At the PBEsol level, Zr2Ga (P63/mmc, no. 194) shows a formation energy of -0.5 eV per atom. Experiment gives Zr2Ga (I4/mcm) a formation enthalpy of -160 kJ/mol (give or take 0.022, by direct synthesis calorimetry).
At the r2SCAN+D4 level, Na3BiS4 (I-43m, no. 217) shows a formation energy of -0.8 eV per atom.
According to r²SCAN, LaY2Si6 (R-3m) has a formation energy of -0.6 eV per atom.
At the MACE-MPA-0 (machine-learned potential) level, CaYSe2 (P4/mmm, no. 123) shows a formation energy of -1.9 eV per atom.
At the SG4 level, LaY2Rh3C6 (C2, no. 5) (remark: doubtful: it includes the strain energy of another functional's geometry) shows a formation energy of -0.3 eV per atom.
According to PBEsol, Hf2N2S (P-3m1, no. 164) has a formation energy of -1.9 eV per atom.
At the r²SCAN level, Ga3AlSbP3 (Pm, no. 6) shows a formation energy of -0.4 eV per atom.
According to LDA, AgAlSnS4 (I-4) (remark: doubtful: it includes the strain energy of another functional's geometry) has a formation energy of -0.6 eV per atom.